Simulation summary

compound & symmetry & case & method & remark & result & measured \\
\hline
Ti$_{3}$C$_{2}$Si MAX phase & - & at 1.5 GPa & r²SCAN+rVV10 & - & density of states within about 0.4 eV of the Fermi level 0.297 states/eV per atom & - \\
delafossite PdCoO$_{2}$ & - & - & HSE12s & - & calculated band gap 0.00 eV & band gap = 0 eV (a metal, no gap) \\
rhombohedral InTlF$_{6}$ & R-3, #148 & on the lattice of InRhF6 & GGA-PBEsol & - & calculated smallest direct gap 2.889 eV & - \\
Ga7P4As3 & R3m & on the lattice of In7P4As3 & PBE0-1/3 & - & calculated band gap 0.96 eV & - \\
rhombohedral PbGe$_{3}$S$_{2}$Te$_{2}$ & R-3m, #166 & - & WC & - & calculated band gap 0.40 eV & - \\
tetragonal MgSn$_{3}$O$_{4}$ & I4mm, #107 & on the lattice of CdSn3O4 & HSE06+D3(BJ) & - & mean electron effective mass 0.30 electron masses & - \\
orthorhombic Ca$_{2}$In & Pnma, #62 & -1% biaxial strain in the (001) plane & r²SCAN & - & volume 31.8 Å³ per atom & unstrained Ca2In (Pnma): volume = 32.53 Å³/atom (diffraction) \\
rhombohedral Zr$_{7}$C$_{3}$N$_{4}$ & R-3m, #166 & -0.5% uniaxial strain along [11-20] & r²SCAN & - & mean transverse strain 0.107 % & - \\
rhombohedral AuCuSO & R3m, #160 & - & GGA-PBEsol & - & volume 17.3 Å³ per atom & - \\
orthorhombic ZrCrSi$_{4}$C$_{6}$ & Pmm2, #25 & - & MACE-MPA-0 (machine-learned potential) & - & shear modulus (Hill average) 76.03 GPa; Young's modulus (Hill average) 201.4 GPa; Poisson's ratio (Hill average) 0.325; longitudinal speed of sound in a polycrystal 8.542 km/s; transverse speed of sound in a polycrystal 4.354 km/s; elastic Debye temperature 647.2 K & - \\
monoclinic C$_{5}$H$_{10}$N$_{2}$O$_{6}$ & P2$_{1}$, #4 & at 6 GPa & rVV10 & doubtful: the cell isn't fully relaxed & lowest optical phonon at the zone centre (negative if imaginary) 78.04 cm⁻¹ & - \\
orthorhombic ScIn$_{2}$YN$_{4}$ & Pmm2, #25 & - & HSE & - & density 5.504 g/cm³; mean distance to the nearest neighbour 2.143 Å; lattice constant a 3.583 Å; lattice constant b 7.189 Å; lattice constant c 4.914 Å; mean distance from the In site to its 4 nearest neighbours 2.180 Å & - \\
tetragonal RuCu$_{8}$ & I4/mmm, #139 & - & GFN1-xTB (tight binding) & - & lowest optical phonon at the zone centre (negative if imaginary) 77.91 cm⁻¹ & - \\
NbW3S7Se & P3m1 & at 1 GPa & rev-vdW-DF2 & - & volume 18.2 Å³ per atom & - \\
B2 CoAl & - & - & M06-SX & - & calculated band gap 0.00 eV & band gap = 0 eV (metallic, no gap) \\
Fe5Co2Ni & R3m & - & MACE-MPA-0 (machine-learned potential) & - & formation energy 0.02 eV per atom & - \\
TiPt2S2Se4 & P3m1 & - & r²SCAN+D3(BJ)-ATM & - & formation energy -0.78 eV per atom & - \\
monoclinic BaCa$_{3}$Sn$_{2}$Sb$_{4}$ & C2, #5 & at 1 GPa & mBEEF & - & calculated band gap 0.00 eV & - \\
rhombohedral Al$_{6}$C$_{3}$N$_{2}$ & R-3m, #166 & +0.5% uniaxial strain along [1-100] & r²SCAN & - & lattice constant c 40.20 Å; density 3.046 g/cm³; mean distance to the nearest neighbour 1.898 Å; shortest distance from Al to its first shell of neighbours 1.815 Å; longest distance from Al to its first shell of neighbours 2.012 Å; mean transverse strain -0.132 % & unstrained Al6C3N2 (15R, R-3m): a = 3.248, c = 40.03 Å; unstrained Al6C3N2 (R-3m): density = 3.076 g/cm³ (X-ray density, X-ray diffraction) \\
ZnCu7 & Fm-3m & - & SevenNet-0 (machine-learned potential) & - & longitudinal speed of sound in a polycrystal 4.571 km/s; transverse speed of sound in a polycrystal 1.956 km/s; elastic Debye temperature 286.9 K & - \\
rhombohedral TiSn$_{2}$Te$_{6}$ & R-3, #148 & R-3 order with 33% unlike pairs & rev-vdW-DF2 & - & formation energy -0.29 eV per atom & - \\
tetragonal LuZrInAl & P4mm, #99 & - & PET-OMAD-S (machine-learned potential) & - & elastic constant C44 65.05 GPa; Poisson's ratio (Hill average) 0.271; longitudinal speed of sound in a polycrystal 4.212 km/s; transverse speed of sound in a polycrystal 2.361 km/s; elastic Debye temperature 282.8 K & - \\
BeZn3S3Se & Cm & - & GGA-PBEsol & - & bulk modulus 78 GPa & - \\
orthorhombic MnNiSeS & Pmm2, #25 & - & rev-vdW-DF2 & - & volume 17.2 Å³ per atom & - \\
C54 TiGe$_{2}$ & - & +1% biaxial strain in the (010) plane, other dimensions held & HSE & - & calculated band gap 0.00 eV & unstrained TiGe2 (Fddd): band gap = 0 eV (metallic, no gap) \\
tetragonal Ni$_{5}$SnSb & P4/mmm, #123 & - & r²SCAN & - & calculated band gap 0.00 eV & - \\
cubic TiFeO$_{3}$ & Pm-3m, #221 & - & v2-sregTM & doubtful & density of states within about 0.2 eV of the Fermi level 0.650 states/eV per atom; spin polarisation near the Fermi level -77.07 %; largest spin moment on one atom 1.303 μB & TiFeO3 (R-3): ordered moment = 4 μB (for Fe, approximate, neutron diffraction) \\
FeCo2Ga & P4/mmm & - & PET-OMat-S (machine-learned potential) & without LO-TO splitting & highest zone-center phonon frequency 280 cm⁻¹ & - \\
inverse Heusler Mn$_{2}$CoGe & F-43m, #216 & +3.6% uniaxial strain along [110], other dimensions held & r²SCAN & - & density of states within about 0.2 eV of the Fermi level 0.986 states/eV per atom; mean Fermi velocity 2.649 10⁵ m/s; spin polarisation near the Fermi level -56.15 %; largest spin moment on one atom 3.221 μB & - \\
Ba2TiSnO6 & Pmm2 & - & HSE & - & calculated smallest direct gap 4.193 eV & - \\
CaZnCdSO6 & R3 & - & GGA-PBEsol & doubtful: the cells may differ in a second way, such as a distortion that only some of them made, so their differences needn't come from the stated change & onset of strong absorption (10 per μm) 4.018 eV & - \\
rock-salt CaO & Fm-3m & +1.2% uniaxial strain along [110] & HSE & - & calculated smallest direct gap 5.693 eV; energy relative to the unstrained cell 1.191 meV/atom; uniaxial stress, positive in tension 2.290 GPa & unstrained CaO (NaCl structure, Fm-3m): smallest direct gap = 6.88 eV (2 K, at X) \\